Simulation summary

HSE06 hybrid DFT run on Cu2HgO2 in P4_32_12 finished: theoretical min. direct gap = 1.22 eV
HSEsol run on B8 MgTe finished: theoretical min. direct gap = 2.83 eV, theoretical band gap with SOC = 1.23 eV, calculated density = 4.93 g/cm3; vs experiment: MgTe (F-43m): band gap = 3.67 eV (2 K); MgTe (phase not stated): band gap = 3.5 eV (approximate); MgTe (wurtzite, P63mc): density = 3.85 g/cm³